PET-OMat-S+D3(BJ) (machine-learned potential) predicts that TeAsBr in No. 156 (remark: without LO-TO splitting) has a top optical phonon of 235 cm-1. Vashishta (force field) predicts that SiO₂ (silicon(IV) oxide) in No. 182 (uniaxial strain ∥ [11̄00]: -2%) has a volume of 14.9 Å³/atom. As measured, unstrained SiO2 (P3221) has a volume of 12.55 Å³/atom (diffraction). DFT-HSE06 gives SnTiHf₂Te₆S₂ in No. 10 (remark: doubtful: it includes the strain energy of another functional's geometry) an energy of formation of -0.85 eV/atom. DFT-PBEsol predicts that ScLiSeTe in No. 160 (remark: doubtful) has a lattice constant c of 19.95 Å. BEEF-vdW predicts that VTiHfSe₆ in No. 8 has a volume of 24.7 Å³/atom. DFT-r2SCAN predicts that BaMn₂As₂ (barium manganese arsenide) in No. 139 has a net moment of 0.00 μB/atom. MACE-MPA-0 (machine-learned potential) gives Al₆O in No. 166 (remark: without LO-TO splitting) a top optical phonon of 624 cm-1. DFT-HSE06 gives Ta₂VTiHfC₅ in No. 6 (ε_biax = +1.6% in the (001) plane) a density of states within about 0.4 eV of the Fermi level of 0.237 states/eV per atom, an energy relative to the unstrained cell of 10.32 meV/atom and a mean in-plane stress, positive in tension of 9.356 GPa. HSE12 predicts that Cs₂PoI₆ in No. 225 has a calculated smallest direct gap of 2.836 eV. PET-MAD-S 1.6 (machine-learned potential) gives ZnCuRuMg in No. 47 (+3.6% biaxial strain in (001), no Poisson relaxation) an energy relative to the unstrained cell of 30.54 meV/atom and a mean in-plane stress, positive in tension of 9.119 GPa. MACE-MPA-0+D3(BJ) (machine-learned potential) predicts that ScLuGe₂O₇ in No. 5 has a shear modulus (Hill average) of 48.76 GPa, a Young's modulus (Hill average) of 131.3 GPa, a Poisson's ratio (Hill average) of 0.347, a longitudinal speed of sound in a polycrystal of 6.125 km/s, a transverse speed of sound in a polycrystal of 2.966 km/s and an elastic Debye temperature of 422.1 K. DFT-r2SCAN predicts that Al₂MgSe₄ in No. 121 has a volume of 25.2 Å³/atom. M11 predicts that HfCs₂Br₅I in No. 107 has a calculated smallest direct gap of 8.732 eV and a median energy of the optical transitions of 14.49 eV. DFT-PBEsol predicts that Sn₂Mn₂Tm in No. 139 (remark: doubtful) has a density of states within about 0.2 eV of the Fermi level of 2.606 states/eV per atom. DFT-r2SCAN predicts that Al5P2AsSb2 in R3m (R3m order with 14% unlike pairs) has a volume of 24.4 Å³/atom. PET-OMat-S (machine-learned potential) gives Pt₅Cr in No. 123 (ε_biax = -1% in the (001) plane) a volume of 14.8 Å³/atom.